First-principles data

According to GGA-PBEsol, L12 MnPt3 in Pm-3m, cubic has a net spin moment of 1.05 μB per atom. Experimentally, it has a net moment of 1.01 μB/atom (give or take 0.08, on a bulk sample).

At the GGA-PBEsol level, RbKTa2O6 in Amm2, orthorhombic shows a mass density of 7.505 g cm⁻³, an average nearest-neighbour interatomic distance of 2.159 Å, a cell length a of 4.008 Å, a lattice parameter b of 8.018 Å, a unit-cell parameter c of 8.020 Å and a mean distance between the tantalum site and the 5 closest atoms of 2.000 Å.